Computed values

r2SCAN+D3(BJ) gives SiCl4 [I-42m] a volume of 28.4 Å³/atom.
HSE predicts that Sr3Ca3CoCu2Al3 [Cm] (at 1 GPa) has a density of states within about 0.4 eV of the Fermi level of 0.704 states/eV per atom.
r2SCAN+D3(BJ) predicts that trigonal Pt₂Se₄Te₂Ti [P3̄m1, No. 164] has a lowest optical phonon at the zone centre (negative if imaginary) of 26.65 cm⁻¹.
PET-OMat-S (machine-learned potential) gives rhombohedral Te₂TlY [R3m, No. 160] (on the lattice of TlBiTe2) (remark: without LO-TO splitting) a top optical phonon of 158 cm-1.
r²SCAN predicts that monoclinic MoN₃W₂ [Cm, No. 8] has a density of states within about 0.2 eV of the Fermi level of 0.503 states/eV per atom, a Drude plasma energy (mean over directions) of 6.924 eV and a resistivity times mean free path, ρλ (mean over directions) of 6.461 10⁻¹⁶ Ω m².
GGA-PBEsol predicts that fcc aluminum has an electron-phonon coupling constant λ of 0.415 and an electrons' mean free path at 300 K of 22.51 nm. In experiments on it, the electron–phonon coupling constant is 0.38 (by McMillan's formula, inverted McMillan formula from Tc and the Debye temperature).
SevenNet-0 (machine-learned potential) gives hexagonal AuC₂InTi₄ [P6̄m2, No. 187] a volume of 14.8 Å³/atom.
GGA-PBEsol predicts that Ag2ZnSnS4 [Pc] (+1.5% biaxial strain in the (001) plane) has a lowest optical phonon at the zone centre (negative if imaginary) of 37.69 cm⁻¹.
r²SCAN predicts that orthorhombic AlGa₂N₄Sc [Cmmm, No. 65] (+2% biaxial strain in the (010) plane) has a volume of 9.9 Å³/atom.
AM05 gives Rh5Ni [P4/mmm] (+2% uniaxial strain along [001]) a density of states within about 0.2 eV of the Fermi level of 1.486 states/eV per atom, an energy relative to the unstrained cell of 4.317 meV/atom and a uniaxial stress, positive in tension of 5.260 GPa.
LDA gives rhombohedral GaRuSr₂ [R3m, No. 160] (at 3 GPa) a calculated band gap of 0.00 eV.
GGA-PBEsol predicts that tetragonal CoNi₂Pt [P4/mmm, No. 123] has a longitudinal speed of sound in a polycrystal of 5.434 km/s, a transverse speed of sound in a polycrystal of 2.930 km/s and an elastic Debye temperature of 428.8 K.
TM predicts that orthorhombic Ca₂CuNi₂ [Immm, No. 71] has a density of states within about 0.2 eV of the Fermi level of 0.514 states/eV per atom.
PBEsol+D3(BJ) predicts that trigonal CaSSe₃Zn₃ [P3m1, No. 156] (remark: doubtful: it includes the strain energy of another functional's geometry) has an energy of formation of -0.85 eV/atom.
r²SCAN predicts that trigonal BiO₆SbSr [P312, No. 149] (-3% uniaxial strain along [11-20]) has a lattice constant a of 5.454 Å, a lattice constant c of 5.422 Å, a density of 6.260 g/cm³, a mean distance to the nearest neighbour of 2.065 Å, a shortest distance from Bi to its first shell of neighbours of 2.086 Å and a longest distance from Bi to its first shell of neighbours of 2.109 Å.
r²SCAN gives tetragonal Br₄Cs₂F₂Se [I4/mmm, No. 139] a volume of 33.2 Å³/atom.